TiAg4(100) slab in #87, 16.1 Å thick film by HSE06 hybrid DFT → density of states N(E) averaged over approximately EF ± 0.2 eV 0.469 states/eV per atom
Ga2Al2N3As in Cm, neutral Ga vacancy (site 4 of 4), 32-atom cell, from the pure elements by vdW-DF2 (remark: doubtful: it includes the strain energy of another functional's geometry) → defect formation enthalpy ΔHf -1.6 eV
SrPtO3 in Cmcm, neutral Pt vacancy, 30-atom cell by B1WC → calculated widest band gap in the vicinity of the Fermi level 0.745 eV, calculated E_LUMO − E_HOMO 0.000 eV, M_tot per cell 2 μ_B, highest spin magnetic moment among all atomic sites 0.337 μ_B
MnFe2Ni3 in Amm2, (110) surface, 3.7 Å film by DFT (PBEsol) → nearest-neighbor distance averaged over all atoms 2.354 Å, slab thickness between the outermost nuclei 2.881 Å, minimum nearest-neighbour distance 2.241 Å
Bi2Sb2Te3(11-20) slab in #166, 8.7 Å thick film by HSE06 hybrid DFT → CBM depth below vacuum 4.1 eV
Ir3PtGe4 in #6, Sb-for-Ge substitution (next to 4 Ir and 2 Pt), 1 out of 16 by DFT (PBEsol) → density of states N(E) averaged over approximately EF ± 0.4 eV 0.325 states/eV per atom
ZrNiCuAl(11-20) slab in #187, 8.3 Å thick film by DFT (PBEsol) → E_surf 2.1 J/m2
KAuI4 in #14 by HSE06 hybrid DFT → volume 43 Å^3/atom; vs lab value: volume = 38.89 Å³/atom (diffraction)
In4Ga2N3As3 in #156, Mg-for-In substitution (site 4 of 4), 1 out of 16 by r2SCAN meta-GGA → density of states N(E) averaged over approximately EF ± 0.4 eV 0.123 states/eV per atom
Rh3Cu(11-20) slab in #187, 4.0 Å thick film by HSE12 → calculated band-gap energy 0.0 eV
NaCaCoH6 in F-43m by SevenNet-0 (machine-learned potential) → K0 36 GPa
MgLa2Zn3In4 in #21, Cd-for-In substitution (site 2 of 3), 1 out of 12 by HSE06 hybrid DFT → density of states N(E) averaged over approximately EF ± 0.4 eV 0.301 states/eV per atom
VWCr2 in #123, Nb-for-W substitution, 1 out of 8 by OFR2 → density of states N(E) averaged over approximately EF ± 0.4 eV 0.673 states/eV per atom
Ir5Pd in P-3m1 by DFT (PBEsol) → volume 14 Å^3/atom
Ba2Ti2O5 in #123, Hf-for-Ti substitution, 1 out of 8 by r2SCAN meta-GGA → density of states N(E) averaged over approximately EF ± 0.4 eV 0.357 states/eV per atom
Hg2Zn2S3Te in #6, Br-for-S substitution (site 3 of 6), 1 out of 12 by DFT (PBEsol) → calculated E_LUMO − E_HOMO 0.000 eV
NbPtAg4 in #10 by DFT (PBEsol) → K0 160 GPa
K2CdP2O7 in #15, S-for-O substitution (site 3 of 4), 1 out of 14 by DFT (PBEsol) → substitution energy 3.3 eV
CrNi14Ga in #123, neutral missing Ni atom (site 2 of 5), 32-atom simulation cell by PBEsol+DMFT → highest long-lived on-site d-electron moment in the paramagnetic (PM) phase 2.446 μ_B, max. d-shell μ_inst 3.078 μ_B
RuCo3 in P-6m2, (11-20) surface, 5.1 Å film by HSE06 hybrid DFT → calculated band-gap energy 0.0 eV
Sc6AlN7(100) slab in #12, 9.8 Å thick film by HSE06 hybrid DFT → calculated band-gap energy 1.8 eV
Ba2ZnO3 in C2/c, B substituting for Zn, 1 in 4 by r2SCAN+rVV10 (remark: doubtful: it includes the strain energy of another functional's geometry) → substitution energy 0.0 eV
TaCo(10-10) slab in #194, 4.3 Å thick film by DFT (PBEsol) → E_surf 3.2 J/m2
Cr4InAlC2 in #187, neutral missing Cr atom (site 2 of 2), 32-atom simulation cell by DFT (PBEsol) (remark: doubtful) → density of states N(E) averaged over approximately EF ± 0.4 eV 0.782 states/eV per atom, spin polarization around the Fermi energy 5.49 %, M_tot per cell 2.335 μ_B, highest spin magnetic moment among all atomic sites 0.659 μ_B
RbK2Ag3Sb2 in #166, neutral missing K atom, pure-element reservoirs, 32-atom supercell by mBEEF (remark: doubtful: it includes the strain energy of another functional's geometry) → defect formation enthalpy ΔHf 2.0 eV
Pb2AlNbO6 in Fm-3m, Sn substituting for Pb, 1 in 8 by r2SCAN+rVV10 (remark: doubtful: the cell isn't fully relaxed) → substitution energy 0.6 eV
Cs2RbAg3As2 in #166 by WC → volume 31 Å^3/atom
Mg2Sc3Pt3 in P63/mcm, Co substituting for Pt, 1 in 12 by r2SCAN meta-GGA → density of states N(E) averaged over approximately EF ± 0.4 eV 0.658 states/eV per atom
EuHgPb(10-10) slab in #186, 17.2 Å thick film by r2SCAN meta-GGA → highest spin magnetic moment among all atomic sites 6.587 μ_B
RhNi5Cu6 in #10 by SevenNet-l3i5 (machine-learned potential) → VRH shear modulus G 52.60 GPa, Hill-averaged Young's modulus 142.2 GPa, Hill-averaged Poisson ratio 0.351, polycrystalline longitudinal sound velocity 4.967 km/s, vt (polycrystal) 2.377 km/s, θD^el 352.0 K
TaGe2 in #153, Co-for-Ge substitution, 1 out of 18 by r2SCAN meta-GGA → substitution energy 0.5 eV
TaMn5Al4 in #123, Re-for-Mn substitution (site 2 of 3), 1 out of 20 by r2SCAN meta-GGA → highest spin magnetic moment among all atomic sites 3.350 μ_B